Calculated properties

rutile tin(IV) oxide (P4_2/mnm, no. 136), (001)-plane biaxial strain: +2%
functional: HSE06@PBE
theoretical bandgap: 2.79 eV
experiment: unstrained SnO2 (P42/mnm): band gap = 3.6 eV (300 K, optical)

MgB2SnO6 (R-3, no. 148)
functional: r²SCAN
theoretical bandgap: 4.57 eV

Se (elemental selenium) (P3_121, no. 152), (0001)-plane biaxial strain: -2.4%
functional: LDA
remark: doubtful: the gap is so narrow that the bands may be crossed or inverted
theoretical bandgap: 0.14 eV
experiment: unstrained Se (hexagonal, P3121): band gap = 1.74 eV (300 K, direct)

Ta4NbVN6 (P-6), at 2.5 GPa
functional: AM05
theoretical bandgap: 0.00 eV

wurtzite gallium mononitride (P6_3mc, no. 186), (0001)-plane biaxial strain: +1.5%
functional: HSE06@PBE
theoretical bandgap: 3.00 eV
experiment: unstrained GaN (hexagonal, P63mc): band gap = 3.4 eV

Si5GeN8 (Pm, no. 6), +1.2% strain applied along the [010] axis
functional: LDA
theoretical bandgap: 3.71 eV

MnO (manganous oxide) (R-3m, no. 166), (0001)-plane biaxial strain: -1%
functional: r²SCAN
theoretical bandgap: 1.84 eV
experiment: unstrained MnO (Fm-3m): band gap = 3.7 eV

Pb4S2SeTe (Pm, no. 6), (100)-plane biaxial strain: +1.5%
functional: PBE0@PBE
theoretical bandgap: 1.03 eV

KLaSi4 (Pmmm)
functional: SCAN
theoretical bandgap: 0.00 eV

In2GaSe4, nanosheet, biaxial strain ε_∥ = +3%
functional: GGA-PBEsol
theoretical bandgap: 0.00 eV

TaNbAsP (Imm2, no. 44), (001)-plane biaxial strain: +1.5%
functional: GGA-PBEsol
theoretical bandgap: 0.00 eV

In2Ga5P7 (R3m), -1.5% biaxial strain in the (0001) plane
functional: GGA-PBE
theoretical bandgap: 0.85 eV

ZrW5N6 (P-31m, no. 162)
functional: rev-vdW-DF2
theoretical bandgap: 0.00 eV

AlSb (aluminium antimonide) (F-43m, no. 216)
functional: HSE06@PBE
theoretical bandgap: 1.71 eV
experiment: band gap = 1.58 eV (sphalerite, 300 K, indirect)

HfSiO4 (hafnium(IV) silicate) (P2/c, no. 13), external pressure of 8 GPa
functional: GGA-PBE
theoretical bandgap: 3.99 eV
experiment: HfSiO4 (amorphous) at ambient pressure: band gap = 6.0 eV

PrP (Fm-3m)
functional: GGA-PBE
theoretical bandgap: 0.00 eV

L12 TiPd3
functional: revPBE
theoretical bandgap: 0.00 eV

MoW3S8 (R3m, no. 160), -2.25% (0001) biaxial strain, out-of-plane dimension fixed
functional: GFN1-xTB (tight binding)
theoretical bandgap: 1.67 eV
experiment: Mo0.25W0.75S2 (R3m): optical gap = 1.9 eV (nanostructure, 1 layer, 295 K, reflectance contrast)

SrC2N2S2 (C2/c, no. 15), -2.4% [010] uniaxial strain, lateral dimensions fixed
functional: LAK
theoretical bandgap: 4.13 eV

MoSTe (R3m, no. 160)
functional: HSE06@PBE
theoretical bandgap: 0.75 eV

Zn2SnO4 (dizinc stannate) (Pbam, no. 55), (001)-plane biaxial strain: +0.5%
functional: HSE06@PBE
theoretical bandgap: 2.97 eV

HgZnCl4, nanosheet, lattice parameters set to HgZnBr4 values
functional: LDA
theoretical bandgap: 2.48 eV

VZrC2 (P4/mmm, no. 123)
functional: LDA
theoretical bandgap: 0.00 eV

Mg2SSe (P3m1, no. 156)
functional: HSE06@PBE
theoretical bandgap: 3.68 eV

WSTe (P-6m2, no. 187)
functional: r2SCAN+rVV10
remark: doubtful: the gap is so narrow that the bands may be crossed or inverted
theoretical bandgap: 0.06 eV

alpha-quartz germanium(IV) oxide
functional: HSEsol
theoretical bandgap: 5.01 eV
experiment: band gap = 6.6 eV (hexagonal, quartz type)

SnCdO2 (Aem2, no. 39), lattice parameters set to SnGeO2 values
functional: HSE06@PBE
theoretical bandgap: 1.31 eV

InAlAs2 (F-43m, no. 216), lattice parameters set to InAlP2 values
functional: PBE0
theoretical bandgap: 2.26 eV

ZrTaSi2 (P2_1/m, no. 11)
functional: GGA-PBE
theoretical bandgap: 0.00 eV

fluorite-type PtGa2 (Fm-3m)
functional: PBE+SOC
theoretical bandgap: 0.00 eV
experiment: band gap = 0 eV (CaF2 type, a metal, no gap)

MoReB2 (I4_1md, no. 109)
functional: LDA
theoretical bandgap: 0.00 eV

BiF3 (Pnma), +1% biaxial strain in the (001) plane
functional: GGA-PBEsol
theoretical bandgap: 5.05 eV